{"compound": "CaPd2Ge2", "space_group": "I4/mmm", "method": "r2SCAN meta-GGA", "cell parameter a [Å]": 4.289, "lattice parameter c [Å]": 10.20, "density [g/cm^3]": 7.049, "mean NN distance [Å]": 2.660, "experiment": "a = 4.322, c = 9.967 Å (ThCr2Si2-type tetragonal, 300 K, powder XRD)"}
{"compound": "KF", "space_group": "Fm3̄m", "system": "at 5 gigapascals", "method": "DFT (PBEsol)", "cell parameter a [Å]": 5.099, "density [g/cm^3]": 2.911, "mean NN distance [Å]": 2.550, "minimum first-shell distance around K [Å]": 2.550, "maximum distance from K to its first-shell neighbors [Å]": 2.550, "(V − V_0)/V_0 [%]": -10.56, "experiment": "KF (Fm-3m) at ambient pressure: density 2.528 g/cm³; KF (rock-salt, Fm-3m) at ambient pressure: a = 5.34 Å (powder X-ray diffraction)"}
{"compound": "L10 NiZn", "method": "DFT (PBEsol)", "cell parameter a [Å]": 2.669, "lattice parameter c [Å]": 3.228, "density [g/cm^3]": 8.962, "mean NN distance [Å]": 2.483, "experiment": "a = 2.76, c = 3.22 Å (L1_0, small primitive tetragonal cell)"}
{"compound": "RuRhAgAl", "space_group": "F4̄3m", "method": "DFT (PBEsol)", "cell parameter a [Å]": 6.105, "density [g/cm^3]": 9.889, "mean NN distance [Å]": 2.644}
{"compound": "hexagonal Na3P", "space_group": "P63/mmc", "system": "+2% biaxial strain in the (0001) plane", "method": "DFT (PBEsol)", "cell parameter a [Å]": 5.014, "lattice parameter c [Å]": 8.717, "density [g/cm^3]": 1.749, "mean NN distance [Å]": 2.872, "minimum first-shell distance around Na [Å]": 2.865, "maximum distance from Na to its first-shell neighbors [Å]": 3.257, "experiment": "unstrained Na3P (Na3As type, P63/mmc): a = 4.98, c = 8.797 Å; unstrained Na3P (P63/mmc): density 1.74 g/cm³"}
{"compound": "rhombohedral LaAlO₃", "system": "at 3 gigapascals", "method": "DFT (PBEsol)", "cell parameter a [Å]": 5.326, "lattice parameter c [Å]": 12.98, "density [g/cm^3]": 6.681, "mean NN distance [Å]": 2.007, "minimum first-shell distance around La [Å]": 2.482, "maximum distance from La to its first-shell neighbors [Å]": 2.844, "experiment": "LaAlO3 (perovskite, R-3c) at ambient pressure: density 6.532 g/cm³ (from unit-cell volume); LaAlO3 (pseudocubic perovskite, R-3c) at ambient pressure: a = 3.792 Å (single crystal, pseudocubic cell)"}
{"compound": "InAl₂P₃", "space_group": "I4̄m2", "method": "DFT (PBEsol)", "cell parameter a [Å]": 3.960, "lattice parameter c [Å]": 16.81, "density [g/cm^3]": 3.297, "mean NN distance [Å]": 2.401}
{"compound": "AlB2-type VB2", "space_group": "P6/mmm", "system": "+0.75% uniaxial strain along [11-20]", "method": "DFT (PBEsol)", "cell parameter a [Å]": 2.984, "lattice parameter c [Å]": 2.983, "density [g/cm^3]": 5.216, "mean NN distance [Å]": 1.906, "minimum first-shell distance around V [Å]": 2.275, "maximum distance from V to its first-shell neighbors [Å]": 2.285, "experiment": "unstrained VB2 (P6/mmm): a = 2.98, c = 3.05 Å (diffraction); unstrained VB2 (hexagonal, P6/mmm): density 5.1 g/cm³ (X-ray)"}